First-principles data

rubidium aluminate [#227] | RPBE | average volume per atom 17 Å³ per atom [measured: volume = 15.47 Å³/atom (diffraction)]
Si5 Sn7 [#8] | SevenNet-0 (machine-learned potential) | compression modulus 49 GPa
Cd1 Hg2 Se1 Te2 [#44] | DFT (r2SCAN) (remark: doubtful: it includes the strain energy of another functional's geometry) | E_form -0.3 eV per atom
ordered Al₀.₇₅In₀.₂₅N [#186], +3% equibiaxial strain in (0001), other strain components zero | PET-OMat-S (machine-learned potential) | elastic strain energy 25.96 meV per atom | half-trace of the in-plane stress tensor (compression negative) 10.95 GPa